tetragonal HfZrNbN₃ [No. 107], under biaxial strain of -0.8% in the (001) plane / SevenNet-l3i5 (machine-learned potential) / E(ε) − E(0): 2.532 meV atom⁻¹ / average in-plane stress (tensile positive): -4.421 GPa
wurtzite gallium antimonide [No. 186] / PBE+D3 / atomic volume: 29.6 Å³/atom
rhombohedral ordered Na₀.₅Li₀.₅TaSe₃ [No. 155] / SevenNet-l3i5+D3(BJ) (machine-learned potential) (remark: without LO-TO splitting) / highest-frequency Γ mode without LO–TO splitting: 298 cm^-1
WS2 [P63/mmc], +1% biaxial strain in the (0001) plane / PBE+D3(BJ) / atomic volume: 17.7 Å³/atom [expt.: unstrained WS2 (P63/mmc): volume 17.68 Å³/atom (diffraction)]